{"formula": "LaYO3", "sg": "P21/m", "case": "(010) surface, 5.6 Å film", "xc": "vdW-DF-C09", "ionization energy [eV]": 3.74}
{"formula": "cubic NiVSi", "sg": "F-43m", "case": "(110)-oriented surface, 7.7 Å film", "xc": "DFT-PBEsol", "ionization energy [eV]": 4.89}
{"formula": "monoclinic AlGa2Li3O6", "sg": "C2/m", "case": "(100)-oriented surface, 12.9 Å film", "xc": "DFT (LDA)", "ionization energy [eV]": 5.50}
{"formula": "RbSO2F", "sg": "P21/m", "case": "(001) surface, 6.8 Å film", "xc": "PBE0@PBE", "ionization energy [eV]": 7.77}
{"formula": "monoclinic MoWTe4", "sg": "Cm", "case": "freestanding sheet, 3 layers", "xc": "HSEsol", "remark": "doubtful", "ionization energy [eV]": 5.08}
{"formula": "trigonal SiGe", "sg": "P-3m1", "case": "(11-20)-oriented surface, 11.9 Å film, hydrogen-capped", "xc": "HSEsol", "ionization energy [eV]": 4.87}
{"formula": "trigonal Al2AsBi", "sg": "P3m1", "case": "(11-20)-oriented surface, 12.8 Å film", "xc": "B3LYP", "ionization energy [eV]": 4.89}
{"formula": "rhombohedral Mg2AsI", "sg": "R3m", "case": "(11-20)-oriented surface, 4.4 Å film", "xc": "LAK", "ionization energy [eV]": 5.43}
{"formula": "GaInS2", "case": "freestanding sheet", "xc": "RPBE", "ionization energy [eV]": 6.31}
{"formula": "trigonal Cd2PCl", "sg": "P3m1", "case": "(11-20)-oriented surface, 8.6 Å film", "xc": "SCAN", "ionization energy [eV]": 5.50}
{"formula": "MgTa2O6", "sg": "P42/mnm", "case": "(100) surface, 9.5 Å film", "xc": "HSE06@PBE", "ionization energy [eV]": 9.31}
{"formula": "monoclinic ZrHfS4", "sg": "C2/m", "case": "freestanding sheet, 1 layer", "xc": "DFT (LDA)", "ionization energy [eV]": 6.34}
{"formula": "MgGeN2", "sg": "P3m1", "case": "(11-20) surface, 9.6 Å film", "xc": "DFT-PBEsol", "ionization energy [eV]": 4.86}
{"formula": "hexagonal Ga2TeSe", "sg": "P63mc", "case": "freestanding sheet, 4 layers", "xc": "DFT (LDA)", "remark": "doubtful", "ionization energy [eV]": 5.62}
{"formula": "W3S5Te", "case": "neutral W vacancy defect (next to 5 S and 1 Te) in a sheet, 27-atom cell", "xc": "DFT-PBEsol", "remark": "doubtful", "ionization energy [eV]": 4.91}
{"formula": "orthorhombic AlInN2", "sg": "Pmc21", "case": "(010)-oriented surface, 11.5 Å film", "xc": "HSE06@PBE", "ionization energy [eV]": 6.04}
{"formula": "anti-CdCl2-type Cs2O", "case": "(11-20)-oriented surface, 6.2 Å film", "xc": "DFT-PBE", "ionization energy [eV]": 2.36}
{"formula": "orthorhombic GeSe", "case": "freestanding sheet, 4 layers", "xc": "rev-vdW-DF2", "ionization energy [eV]": 4.72, "measured": "GeSe (orthorhombic layered, Pnma): ionisation energy 5.48 eV (XPS)"}
{"formula": "CdInAlO4", "sg": "R3m", "case": "(11-20) surface, 8.4 Å film", "xc": "DFT-PBEsol", "ionization energy [eV]": 5.79}
{"formula": "alpha-SnS", "case": "(110)-oriented surface, 7.6 Å film", "xc": "optB88-vdW", "ionization energy [eV]": 5.21, "measured": "SnS (Pnma): ionisation energy 4.71 eV (single crystal, 300 K, XPS)"}
{"formula": "orthorhombic ZnHgCdTe3", "sg": "Imm2", "case": "(010)-oriented surface, 4.6 Å film", "xc": "DFT-PBE", "ionization energy [eV]": 5.22}
{"formula": "wurtzite ZnTe", "case": "(10-10)-oriented surface, 3.8 Å film", "xc": "PBE0@PBE", "ionization energy [eV]": 6.36, "measured": "ZnTe (F-43m): ionisation energy 5.79 eV"}
{"formula": "trigonal SnSi5", "sg": "P3m1", "case": "(11-20)-oriented surface, 6.0 Å film, hydrogen-capped", "xc": "DFT-HSE06", "ionization energy [eV]": 5.26}
{"formula": "α-TiCl3", "case": "freestanding sheet, 1 layer", "xc": "r2SCAN+D3(BJ)", "ionization energy [eV]": 5.67}